Simulation summary

Compound	Symmetry	Case	Method	Result	measured
Sn2TeO6	P-31m	-	HSE06+D3(BJ)	computed band gap 2.84 eV	-
LuVF6	Fm-3m	-	v2-sregTM	spin polarisation near the Fermi level 100 %; largest spin moment on one atom 1.845 μB	-
Mg3Cd2ZnS6	P-4m2	-	DFT-HSE06	density 3.331 g/cm³; mean distance to the nearest neighbour 2.446 Å; lattice constant a 4.026 Å; lattice constant c 17.08 Å; mean distance from the S site to its 4 nearest neighbours 2.467 Å	-
ScMn2In4	I4/mmm	-	DFT-PBEsol	elastic constant C13 28.25 GPa; elastic constant C33 146.3 GPa; elastic constant C44 27.92 GPa; largest spin moment on one atom 3.099 μB; Poisson's ratio (Hill average) 0.279; longitudinal speed of sound in a polycrystal 3.999 km/s	-
BaSrCo4C4	I422	-	r2SCAN+rVV10	density of states within about 0.2 eV of the Fermi level 0.495 states/eV per atom	-
C4H12Cl2CoN20	P4nc	at 8 gigapascals	r2SCAN+rVV10	volume 8.1 Å³ per atom	C4H12Cl2CoN20 (P4nc) at ambient pressure: volume = 10.23 Å³/atom (153 K, diffraction)
Cd2Pb2SSe2Te	Amm2	-	DFT-PBEsol	hole mass (harmonic mean over directions) 0.562 m_e	-
Mg3ZnSTeSe2	Amm2	with the lattice vectors of Cd3ZnSTeSe2	PET-OMAD-S (machine-learned potential)	bulk modulus 38 GPa	-
C12H4F4Cl2O2	P-1	at 1 GPa	r2SCAN+D3(BJ)	volume 11.5 Å³ per atom	-
AuSi4P2	C2/m	-	RPA@r2SCAN	formation energy 0.15 eV per atom	-
Ag2HfBr5I	I4mm	-	rev-vdW-DF2	volume 35.6 Å³ per atom	-
LuOs2Ge2	I4/mmm	-	DFT-HSE06	computed band gap 0.00 eV	-